{"formula": "GeSiTiZr", "sg": "Pmm2", "xc": "GGA-PBEsol", "average volume per atom [Å3/atom]": 17}
{"formula": "Al2H", "sg": "R-3m", "xc": "PET-OMAD-S (machine-learned potential)", "heat of formation [eV atom⁻¹]": 0.2}
{"formula": "O6SnSr2Zr", "sg": "I4/m", "case": "biaxial ε∥ = +1.5%, (001) plane", "xc": "HSE06@PBE", "computed minimum direct band gap [eV]": 5.871}
{"formula": "InOF (indium oxyfluoride)", "sg": "Fddd", "case": "biaxial ε∥ = +0.75%, (010) plane", "xc": "PET-OMat-S (machine-learned potential)", "average volume per atom [Å3/atom]": 13, "expt.": "unstrained InOF (Fddd): volume = 12.48 Å³/atom (diffraction)"}
{"formula": "CuNaS", "sg": "P4/nmm", "case": "biaxial ε∥ = +2%, (001) plane", "xc": "WC", "orientationally averaged effective hole mass (harmonic average) [mₑ]": 0.267}
{"formula": "GeTi", "sg": "P63/mmc", "xc": "GGA-PBE", "K0 [GPa]": 82}
{"formula": "AgGa3", "sg": "P63/mmc", "xc": "r²SCAN", "computed energy band gap [eV]": 0.0}
{"formula": "GePdPt", "sg": "Amm2", "xc": "PET-MAD-S 1.6 (machine-learned potential)", "remark": "without LO-TO splitting", "top zone-centre optical mode [cm^-1]": 236}
{"formula": "CoV2", "sg": "Fm-3m", "xc": "GGA-PBE", "remark": "doubtful: the cell is unstable against strain in DFT", "elastic modulus C11 [GPa]": 218.3, "elastic modulus C12 [GPa]": 144.7, "elastic modulus C44 [GPa]": -7.71}
{"formula": "NaCa2LaTi4O12", "sg": "P-42m", "case": "+0.8% biaxial strain in the (100) plane", "xc": "rev-vdW-DF2", "effective mass of electrons [mₑ]": 0.69}
{"formula": "BaMnSb2", "sg": "I4/mmm", "xc": "GGA-PBEsol", "a [angstrom]": 4.373, "lattice parameter c [angstrom]": 24.03, "mass per unit volume [g/cm³]": 6.299, "mean nearest-neighbour distance [angstrom]": 2.996, "expt.": "a = 4.53, c = 24.34 Å (D023)"}
{"formula": "C2SbTa", "sg": "R3m", "xc": "PBE+D3(BJ)", "computed energy band gap [eV]": 0.7}